Computed values

stannite CZGeSe (I-42m, tetragonal), platinum replacing copper (Pt_Cu), site fraction 1/8 by MACE-MPA-0 (machine-learned potential) -> substitution energy 0.9 eV
ZrPdGe (P21/m), neutral Pd-on-Zr antisite (next to 5 Ge, 6 Pd and 4 Zr), 36-atom cell by PBEsol -> density of states within about 0.4 eV of the Fermi level 0.395 states/eV per atom
La2YPt2 (P4/mbm, tetragonal), neutral platinum vacancy (V_Pt), 30-atom supercell, elemental reference states by r2SCAN -> defect formation energy 2.8 eV
Mg2Pd6B (Fm-3m, cubic) by r2SCAN -> energy of formation -0.6 eV per atom
SrPdGa2 (R-3m, rhombohedral) by LDA -> density of states within about 0.2 eV of the Fermi level 0.789 states/eV per atom, mean Fermi velocity 4.646 10⁵ m/s
WNbSi2P2 (P4mm, tetragonal) by TASK -> density of states within about 0.4 eV of the Fermi level 0.264 states/eV per atom
Sr2SnO4 (P42/ncm) by DSH -> theoretical widest gap near the Fermi level 5.976 eV, theoretical gap between filled and empty levels 5.976 eV [expt.: Sr2SnO4 (Cmce): optical gap = 4.6 eV (roughly, at an unstated temperature, by optical absorption)]
CsRbMgCrH6 (P3m1, trigonal) by r²SCANh -> largest spin moment on one atom 2.027 μB, energy of mixing from Cs2MgCrH6 and Rb2MgCrH6 in the P-3m1 structure 3.011 meV/atom
YPdAs2 (C2/m, monoclinic), neutral arsenic vacancy (V_As) (4-fold site), 32-atom supercell by r2SCAN -> mean outward shift of the defect site's first shell of neighbours -0.154 Å, largest shift of a host atom 0.201 Å
BiSb3Se4Te2 (Cm, monoclinic) by r²SCAN+D3(BJ)-ATM -> mean electron mass 0.13 electron masses
Pd5Au7, (100) film, about 13 Å thick ({10-12} on the underlying hexagonal axes), with Cd for the outermost Au by PBEsol -> theoretical band gap 0.0 eV
B2 PdIn, chromium replacing palladium (Cr_Pd), site fraction 1/16 by AM05 -> density of states within about 0.4 eV of the Fermi level 0.381 states/eV per atom, spin polarisation near the Fermi level -5.45 %, largest spin moment on one atom 3.667 μB
CaMn2NP, slab model of the (100) surface, ≈7-Å-thick layer with the outermost Mn substituted by Zn, indices in the ordered crystal's lattice basis by HSE12s -> largest spin moment on one atom 3.281 μB
TiTaO4, (010) film, about 11 Å thick (on the ordered crystal's own axes), with S for the outermost O by HSE06 (remark: doubtful) -> electron affinity 4.8 eV
ZrCuGe (I4/mmm) by PBEsol -> elastic constant C33 287.6 GPa, elastic constant C44 73.45 GPa, Poisson's ratio (Hill average) 0.249
Ni2AgZnF8 (Cmmm) by TM (remark: not the ground state) -> largest spin moment on one atom 1.652 μB
CaNbPd6 (P4/mmm, tetragonal), magnesium replacing calcium (Mg_Ca), site fraction 1/4 by r²SCAN+SOC -> density of states within about 0.4 eV of the Fermi level 0.407 states/eV per atom
LaYAg2 (Fm-3m), (110) surface, 7.8 Å film by LDA (remark: doubtful: it includes the strain energy of another functional's geometry) -> surface energy 1.0 J/m²
GeSbSe (C2/m, monoclinic), 2D sheet, 1-layer slab by rev-vdW-DF2 -> electron affinity 4.6 eV
Pb4Se3Te (P21/m), (001) surface, 10.1 Å film by HSE06 -> mean distance to the nearest neighbour 2.859 Å, distance between the film's outermost nuclei 8.694 Å, shortest distance between two atoms 2.773 Å
Sc6BSe5 (C2/m), Br substituting for Se (site 3 of 3), 1 in 15 by SCAN+rVV10 (remark: doubtful: it includes the strain energy of another functional's geometry) -> substitution energy 1.1 eV
Y4CSeS2 (P2/m, monoclinic) by MACE-MPA-0 (machine-learned potential) -> energy of formation -1.6 eV per atom
Pt3TeS2Se3 (P3m1, trigonal), neutral platinum vacancy (V_Pt) (next to 3 Se and 3 Te), 36-atom supercell, elemental reference states by rVV10 -> defect formation energy 2.2 eV
calcium pyroselenite (C2/c, monoclinic) by HSE06 -> lattice constant a 8.216 Å, lattice constant b 11.62 Å, lattice constant c 6.301 Å, density 3.479 g/cm³, mean distance to the nearest neighbour 1.755 Å, β of the conventional cell 118.0 °
Hf3Zr3FeSe2 (P31m, trigonal) by HSEsol -> theoretical band gap 0.0 eV
Cd4Zn3Te7 (R3m), Tl substituting for Cd (site 1 of 4), 1 in 12 by PBEsol (remark: doubtful) -> net spin moment of the cell 0.333 μB, largest spin moment on one atom 0.057 μB
ordered Cd0.25Zn0.75O (Pm, monoclinic), neutral zinc vacancy (V_Zn) (site 2 of 6), 32-atom supercell, elemental reference states by r²SCAN+D3(BJ) (remark: doubtful: it includes the strain energy of another functional's geometry) -> defect formation energy 6.0 eV
In3GaSe2S2 (Cm), neutral In vacancy (next to 1 In, 2 S and 1 Se), 24-atom cell, from the pure elements by LDA (remark: doubtful: it includes the strain energy of another functional's geometry) -> defect formation energy 3.5 eV
(100)-oriented TiPd3 surface (I4/mmm, tetragonal), 9.7 Å thin film by r2SCAN -> mean distance to the nearest neighbour 2.666 Å, distance between the film's outermost nuclei 7.861 Å, shortest distance between two atoms 2.597 Å
TiTaWAl (F-43m, cubic) by r2SCAN -> mean Fermi velocity 1.828 10⁵ m/s
AgAuAs2O4 (Pm, monoclinic) by optB88-vdW (remark: doubtful: it includes the strain energy of another functional's geometry) -> energy of formation -0.6 eV per atom
AuCu3 (P63/mmc, hexagonal), manganese replacing copper (Mn_Cu), site fraction 1/18 by r²SCAN+rVV10 (remark: doubtful: it includes the strain energy of another functional's geometry) -> substitution energy -0.3 eV